We ran DFT-r2SCAN on NaSbF₆ (space group Fm-3m) and found that its a is 8.274 Å, its theoretical density is 3.034 g/cm^3, its mean nearest-neighbour distance is 1.936 Å, its shortest Sb nearest-neighbour distance is 1.892 Å and its distance from Sb to its farthest first-shell neighbor is 1.892 Å. Measurements on NaSbF6 (Fm-3m) find a = 8.184 Å (powder X-ray diffraction).
We ran DFT-PBE on zincblende ZnS (space group F-43m) and found that its Voigt–Reuss–Hill shear modulus is 32.91 GPa, its Hill Young's modulus E_H is 85.09 GPa, its stiffness matrix element C11 is 95.33 GPa, its stiffness matrix element C12 is 54.99 GPa and its stiffness matrix element C44 is 45.69 GPa. As measured, it has a shear modulus of 33 GPa (cubic, polycrystal, 293 K, isotropic average from single-crystal data), a Young's modulus of 75 GPa (zincblende), a C11 of 106.7 GPa (zincblende), a C12 of 65.3 GPa (single crystal, 300 K) and a C44 of 46.1 GPa (at room temperature, on a single crystal).
When zincblende InP (space group F-43m) (biaxially strained by +1.5% in the (111) plane) is calculated with MACE-MPA-0 (machine-learned potential), the volume is 27.2 Å³/atom. In the lab, unstrained InP (F-43m) shows a volume of 25.03 Å³/atom (diffraction).
When TaTiC₂ (space group R-3m) is calculated with PET-OMAD-S (machine-learned potential), the volume is 10.4 Å³/atom.
We ran DFT (LDA) on Nb₂TiCN₂ (space group I4/mmm) and found that its N(E) within ~0.2 eV of E_F is 0.354 states/eV per atom.
We ran DFT-PBEsol on InNaF₂ (space group R-3m) and found that its ΔE_f is -2.12 eV atom⁻¹.
We ran GW (G0W0 from PBE) on BN (space group F-43m) (biaxially strained by -1% in the (110) plane) and found that its theoretical E_g (direct) is 10.97 eV. Measurements on BN (hexagonal (h-BN), P63/mmc) find a smallest direct gap of 6.45 eV (film, doped, 300 K, photocurrent excitation spectroscopy).
When MoW₂ (space group P-3m1) is calculated with DFT-PBEsol, the lowest zone-center optical phonon frequency (negative if imaginary) is 158.9 1/cm, the ρ_ab (phonon-limited, 300 K) is 5.372 micro-ohm cm, the c-axis electron-phonon resistivity at room temperature is 5.219 micro-ohm cm, the λ is 0.324 and the mean free path l_e of conduction electrons at room temperature is 15.39 nm.
We ran DFT-PBE on zircon-type HfSiO₄ (under an applied pressure of 6 GPa) (remark: doubtful) and found that its m_e* is 3.04 m0.
When ZrF2 (space group I4/mmm) is calculated with DFT (LDA), the (ρλ)_ab is 24.39 10⁻¹⁶ Ω m² and the ρ_0λ along c is 5.777 10⁻¹⁶ Ω m².
We ran PET-OMat-S (machine-learned potential) on AlB2-type ZrB2 (space group P6/mmm) and found that its volume is 10.3 Å³/atom. In the lab, ZrB2 (P6/mmm) shows a volume of 10.18 Å³/atom (diffraction).
When tetragonal TiPbO₃ (biaxially strained by -1% in the (001) plane) is calculated with DFT-PBEsol, the stiffness matrix element C13 is 70.68 GPa, the stiffness matrix element C33 is 40.69 GPa, the stiffness matrix element C44 is 51.74 GPa, the total energy per atom referenced to zero strain is 0.689 meV per atom, the avg. in-plane stress (+ = tension) is -0.893 GPa and the Poisson's ratio (Voigt–Reuss–Hill average) is 0.262. Measurements on unstrained TiPbO3 (P4mm) find a C13 of 77 GPa (single crystal, Brillouin scattering) and a C33 of 60 GPa (single crystal, Brillouin scattering). Measurements on unstrained TiPbO3 (tetragonal perovskite, P4mm) find a Poisson's ratio of 0.2. Measurements on unstrained TiPbO3 (tetragonal, P4mm) find a C44 of 69 GPa.